{"formula": "rock-salt barium sulphide", "sg": "#225", "xc": "r2SCAN0", "incompressibility [GPa]": 46, "lab value": "bulk modulus 55.6 GPa"}
{"formula": "rock-salt MgS", "sg": "Fm-3m", "xc": "PBEsol, Reuss's bound at 300 K, on the crystal relaxed again in that", "incompressibility [GPa]": 74, "lab value": "bulk modulus 78.9 GPa (powder, high-pressure equation of state)"}
{"formula": "rock-salt lanthanum monosulfide", "xc": "HSEsol", "incompressibility [GPa]": 94, "lab value": "bulk modulus 89 GPa"}
{"formula": "fluorite-type lead difluoride", "xc": "optB88-vdW", "incompressibility [GPa]": 73, "lab value": "bulk modulus 63 GPa (cubic, 296 K, adiabatic)"}
{"formula": "D03 triiron silicide", "xc": "vdW-DF2", "incompressibility [GPa]": 187}
{"formula": "RuB2-type osmium diboride", "xc": "r2SCAN+rVV10", "incompressibility [GPa]": 329, "lab value": "bulk modulus 365 GPa"}
{"formula": "chalcopyrite copper gallium selenide", "xc": "HSE", "incompressibility [GPa]": 65, "lab value": "bulk modulus 71 GPa (chalcopyrite)"}
{"formula": "famatinite-type Cu3SbSe4", "xc": "r²SCAN", "incompressibility [GPa]": 65}
{"formula": "rhombohedral Bi", "sg": "R-3m", "xc": "HSEsol", "incompressibility [GPa]": 39, "lab value": "bulk modulus 31.3 GPa (293 K)"}
{"formula": "2H-MoSe2", "sg": "P63/mmc", "xc": "PBE+U, Reuss's bound, as under hydrostatic pressure", "incompressibility [GPa]": 2, "lab value": "bulk modulus 45.7 GPa (2H, high-pressure X-ray diffraction)"}
{"formula": "yttrium aluminum garnet (Y3Al5O12)", "xc": "GGA-PBE", "incompressibility [GPa]": 168, "lab value": "bulk modulus 178.2 GPa (ceramic)"}
{"formula": "skutterudite Ru4LaSb12", "xc": "BEEF-vdW", "incompressibility [GPa]": 87, "lab value": "bulk modulus 98 GPa"}
{"formula": "cubic Os4CeP12", "sg": "#204", "xc": "rVV10", "incompressibility [GPa]": 160, "lab value": "bulk modulus 150 GPa (filled skutterudite, LaFe4P12 type, x-ray diffraction)"}
{"formula": "GaP (gallium(III) phosphide)", "xc": "r2SCAN, Reuss's bound at 300 K", "incompressibility [GPa]": 86, "lab value": "bulk modulus 88.7 GPa (zincblende)"}
{"formula": "monticellite (calcium magnesium orthosilicate)", "xc": "LDA", "incompressibility [GPa]": 118, "lab value": "bulk modulus 113 GPa (olivine, single crystal, 300 K, isothermal, K' fixed at 4, natural sample with minor Fe, high-pressure X-ray diffraction)"}
{"formula": "monoclinic arsenic(III) telluride", "xc": "LDA, Reuss's bound, as under hydrostatic pressure", "incompressibility [GPa]": 36, "lab value": "bulk modulus 24 GPa (powder, high-pressure X-ray diffraction)"}
{"formula": "rutile zinc difluoride", "xc": "LAK", "incompressibility [GPa]": 120, "lab value": "bulk modulus 105.15 GPa (rutile, 296 K, adiabatic, Hill average from single-crystal elastic constants, ultrasonic pulse)"}
{"formula": "Ta", "sg": "Im-3m", "xc": "r2SCANh", "incompressibility [GPa]": 207, "lab value": "bulk modulus 200 GPa (bcc)"}
{"formula": "CuAl2-type NiZr2", "xc": "optB86b-vdW", "incompressibility [GPa]": 127, "lab value": "bulk modulus 119 GPa (CuAl2 type (C16), extrapolated to 0 K)"}
{"formula": "chalcopyrite ZnGeAs2", "sg": "I-42d", "xc": "rev-vdW-DF2", "incompressibility [GPa]": 62}
{"formula": "NiO", "sg": "Fm-3m", "xc": "BEEF-vdW", "incompressibility [GPa]": 180, "lab value": "bulk modulus 196 GPa (NaCl type)"}
{"formula": "MgO (magnesia)", "xc": "PET-OMat, Reuss's bound at 300 K, on a structure that the potential relaxed and DFT didn't", "incompressibility [GPa]": 141, "lab value": "bulk modulus 162 GPa (halite)"}
{"formula": "InAs (indium(III) arsenide)", "xc": "HSE06+D3", "incompressibility [GPa]": 65, "lab value": "bulk modulus 58 GPa (cubic)"}
{"formula": "huntite-type gadolinium iron borate", "xc": "optB86b-vdW", "incompressibility [GPa]": 166}